First-principles data

InGa3Se3S (P3m1), under uniaxial strain of +1.5% in the [1-100] direction
functional: PBE0+D3(BJ)-ATM
calculated smallest direct gap: 1.891 eV

CO2 (carbon dioxide) (P3221), at a pressure of 10 GPa
functional: GW (G₀W₀@PBEsol)
calculated smallest direct gap: 9.569 eV

BaPbTiSnO6 (F-43m)
functional: GW (G₀W₀@PBE)
calculated smallest direct gap: 3.968 eV

Sr3HfTi2O9 (P4/mmm)
functional: PBEsol+U
calculated smallest direct gap: 2.404 eV

SnSi2Ge3 (Imm2), -3% axial strain along [010] at fixed cross-section
functional: HSE06@PBE
calculated smallest direct gap: 1.057 eV

ordered GaTe0.25Se0.75 (P3m1), -1% (0001) biaxial strain
functional: RPBE+D3
calculated smallest direct gap: 0.685 eV

AlSb (aluminum antimonide), under uniaxial strain of +1.5% in the [001] direction
functional: B3LYP
calculated smallest direct gap: 2.844 eV
lab value: unstrained AlSb (F-43m): smallest direct gap 2.3 eV (300 K)

AsSb3Se2Te4 (Pm)
functional: GGA-PBE
calculated smallest direct gap: 0.195 eV

ScNbO4 (scandium niobate) (P-4m2), at a pressure of 5 GPa
functional: GGA-PBE
calculated smallest direct gap: 2.291 eV
lab value: ScNbO4 (monoclinic wolframite-type, P2/c) at ambient pressure: band gap 4.8 eV (powder, UV-vis diffuse reflectance)

alpha-cesium chloride, (001)-plane biaxial strain: +1.5%, cell clamped out of plane
functional: GW (G₀W₀@PBE)
calculated smallest direct gap: 7.325 eV
lab value: unstrained CsCl (Pm-3m): band gap 8.3 eV

ordered Ge0.5Si0.5O2 (C2), +0.75% (001) biaxial strain
functional: HSE06@PBE
calculated smallest direct gap: 5.844 eV

ordered Mg0.625Cd0.375S (P222)
functional: GGA-PBEsol
calculated smallest direct gap: 2.297 eV

Hf3ZrO8 (Amm2)
functional: r²SCAN
calculated smallest direct gap: 5.062 eV

TiSi2O6 (C222), -2.4% axial strain along [010] at fixed cross-section
functional: HSEsol
calculated smallest direct gap: 6.043 eV

alpha-Zr2N2S, +2.4% (11-20) biaxial strain
functional: r²SCAN
calculated smallest direct gap: 2.033 eV

SrZrO3 (strontium zirconate) (P4mm), at a pressure of 6 GPa
functional: GW (G₀W₀@PBE)
calculated smallest direct gap: 5.327 eV

NaLuO2 (I41/amd), +2.25% biaxial strain in the (001) plane
functional: GGA-PBEsol
calculated smallest direct gap: 3.578 eV

BaO (barium oxide) (P4/nmm)
functional: GW (G₀W₀@PBE)
calculated smallest direct gap: 4.708 eV
lab value: BaO (NaCl type, Fm-3m): smallest direct gap 3.98 eV (single crystal, 2 K, direct gap at X point)

SrAl2TiO6 (P4/mmm)
functional: HSE06
calculated smallest direct gap: 1.811 eV

K3NaS2O8 (P-3m1)
functional: GGA-PBEsol
calculated smallest direct gap: 5.569 eV

ZrSe2 (zirconium diselenide), two-dimensional crystal
functional: HSE06
calculated smallest direct gap: 1.841 eV

InGa3Al2N6 (P3m1)
functional: GGA-PBE
calculated smallest direct gap: 1.034 eV

ordered Ge0.5Sn0.5O2 (P21/c), -0.8% (001) biaxial strain
functional: HSE06@PBE
calculated smallest direct gap: 2.558 eV

ordered RuGe0.75Si0.25 (R3), -2.25% (0001) biaxial strain
functional: HSE06@PBE
remark: doubtful: the k-points may have missed a band edge, or a crossing of bands
calculated smallest direct gap: 0.455 eV